## Al$_2$Fe$_4$Pt (R$\bar{3}$m), at 2 GPa
PBEsol results
mean atomic volume: 12.1 Å³ per atom

## C8H6Cl4 (P-1)
LDA results
remark: doubtful
conduction-band effective mass: 2.22 m0

## ordered Ga$_{1.5}$Al$_{0.5}$NAs (Pm)
r2SCAN results
cell length a: 4.946 angstrom
unit-cell edge length b: 3.593 angstrom
unit cell dimension c: 7.310 angstrom
volumetric mass density: 5.293 g/cm³
mean NN distance: 2.051 angstrom
angle β between the conventional lattice vectors a and c: 90.22 °

## GaBiSe2Te (P3m1), +1.6% biaxial strain in the (0001) plane
r²SCAN+D3(BJ) results
cell length a: 4.027 angstrom
unit cell dimension c: 9.748 angstrom
volumetric mass density: 6.842 g/cm³
mean NN distance: 2.798 angstrom
shortest center-to-vertex distance in the Ga coordination polyhedron: 2.599 angstrom
first-shell Ga bond distance (max.): 2.829 angstrom

## AlGaO3 (C2/c), -1.6% biaxial strain in the (001) plane
PET-OMAD-S (machine-learned potential) results
E$_{strained}$ − E$_{unstrained}$: 5.289 meV per atom
mean in-plane stress (negative in compression): -5.511 GPa

## Cd$_2$S$_3$Sn (Pmmn), lattice parameters set to Pb$_2$SnS$_3$ values
r2SCAN results
remark: doubtful: a control may not isolate what it is meant to, or may not be quite as described
calculated band gap E$_g$: 0.60 eV

## Al4CO4 (Cmc21), +2.25% shear strain between [010] and [100]
LDA results
conduction-band effective mass: 0.39 m0

## HfSe$_4$Sn (P$\bar{3}$m1), under biaxial strain of +2% in the (0001) plane, other dimensions fixed
r²SCAN+D3(BJ) results
softest optical mode frequency at q = 0 (negative if unstable): 19.17 cm^-1

## HfPt$_6$Y (Amm2)
MACE-MPA-0 (machine-learned potential) results
ΔH$_f$: -1.07 eV/atom

## BaFeP$_2$Pt (F222)
HSE06 results
mean atomic volume: 20.3 Å³ per atom

## BaOSnSr$_2$ (P4/mmm)
r2SCAN results
remark: doubtful
unit cell dimension c: 5.351 angstrom
mean Ba-site bond distance (CN = 2): 2.676 angstrom

## Mg$_2$O$_3$V (Immm), -2% axial strain in the [010] direction
PBEsol+SOC results
magnetic moment per atom: 0.00 μ_B/atom

## FeGa$_4$Sc$_2$Sn$_2$ (I4/mmm)
MACE-MPA-0 (machine-learned potential) results
mean atomic volume: 19.3 Å³ per atom

## Hf$_3$Pt (Pm$\bar{3}$n)
r²SCAN-L results
near-Fermi-level density of states (DOS, window half-width ≈ 0.2 eV): 1.114 states/eV per atom

## Gd2Pd6In (P-3m1), +1.5% uniaxial strain along [0001]
PBEsol results
spin polarization ratio near the Fermi energy: -3.73 %
maximum site-projected spin moment: 6.973 μ_B
E$_{strained}$ − E$_{unstrained}$: 1.088 meV per atom
applied uniaxial stress (σ > 0 for tension): 1.206 GPa

## NpBr3 (P63/m), +1.6% biaxial strain in the (0001) plane
PBEsol results
magnetic moment per atom: 1.00 μ_B/atom

## Cu$_6$InSn (P$\bar{6}$m2), biaxially strained by -0.75% in the (0001) plane
r2SCAN results
near-Fermi-level density of states (DOS, window half-width ≈ 0.2 eV): 0.292 states/eV per atom
E$_{strained}$ − E$_{unstrained}$: 1.238 meV per atom
mean in-plane stress (negative in compression): -1.325 GPa

## Al$_3$As$_2$In$_3$Sb$_4$ (P3m1)
SG4 results
bulk modulus: 53 GPa

## Hg$_2$MgPb$_3$Te$_6$ (Cmmm), at 4 GPa
HSE06 results
near-Fermi-level density of states (DOS, window half-width ≈ 0.4 eV): 0.226 states/eV per atom

## Ag$_3$P$_{11}$ (Cm), biaxially strained by +1% in the (100) plane
PBEsol results
mean atomic volume: 20.1 Å³ per atom
expt.: unstrained Ag3P11 (Cm): volume = 20.31 Å³/atom (diffraction)

## AuC$_2$GeMo$_4$ (P$\bar{6}$m2), -0.8% axial strain in the [11$\bar{2}$0] direction
HSE06 results
mean atomic volume: 13.4 Å³ per atom

## CsEuTe$_2$ (P6$_3$/mmc)
PBEsol+SOC results
magnetic moment per atom: 1.55 μ_B/atom

## C$_4$MoSiW$_2$ (P3m1), biaxially strained by -3% in the (0001) plane
r²SCAN+rVV10 results
near-Fermi-level density of states (DOS, window half-width ≈ 0.4 eV): 0.454 states/eV per atom

## D019 InNi$_3$, uniaxial strain ∥ [0001]: -2.4%, transverse dimensions constant
r2SCAN results
near-Fermi-level density of states (DOS, window half-width ≈ 0.2 eV): 0.792 states/eV per atom
spin polarization ratio near the Fermi energy: -59.79 %
maximum site-projected spin moment: 0.305 μ_B
E$_{strained}$ − E$_{unstrained}$: 7.458 meV per atom
applied uniaxial stress (σ > 0 for tension): -8.214 GPa

## YGeTaO6 (P312), -3% biaxial strain in the (0001) plane
DD-r²SCANH results
calculated band gap E$_g$: 6.45 eV

## Pd$_7$Ta (Fm$\bar{3}$m)
EAM (force field) results
G$_H$: 33.30 GPa
Young's modulus E in the Hill approximation: 93.76 GPa
stiffness matrix element C11: 183.2 GPa
stiffness matrix element C12: 162.1 GPa
stiffness matrix element C44: 68.35 GPa
Poisson's ratio (Hill): 0.408

## CoMo$_5$Ta$_2$ (Pmmm)
PBEsol results
near-Fermi-level density of states (DOS, window half-width ≈ 0.2 eV): 0.645 states/eV per atom
spin polarization ratio near the Fermi energy: -5.10 %
G$_H$: 106.5 GPa
Young's modulus E in the Hill approximation: 280.3 GPa
maximum site-projected spin moment: 1.190 μ_B
Poisson's ratio (Hill): 0.317

## AsBaMoO$_6$ (P$\bar{3}$1c)
r2SCAN results
cell length a: 5.165 angstrom
unit cell dimension c: 11.32 angstrom
volumetric mass density: 5.131 g/cm³
mean NN distance: 1.961 angstrom

## AgAl2AsSe2 (I-4m2)
PBEsol results
softest optical mode frequency at q = 0 (negative if unstable): 38.55 cm^-1

## CuLi$_2$PS$_4$ (I$\bar{4}$2m)
SOGGA11 results
median ħω of optical transitions: 5.918 eV

## AsCuK$_2$PRb$_3$ (R$\bar{3}$m), ordered, space group R$\bar{3}$m, 100% unlike pairs
r2SCAN results
conduction-band effective mass: 0.24 m0

## CHN5O3 (Cc)
HSE06+D3(BJ) results
calculated band gap E$_g$: 4.53 eV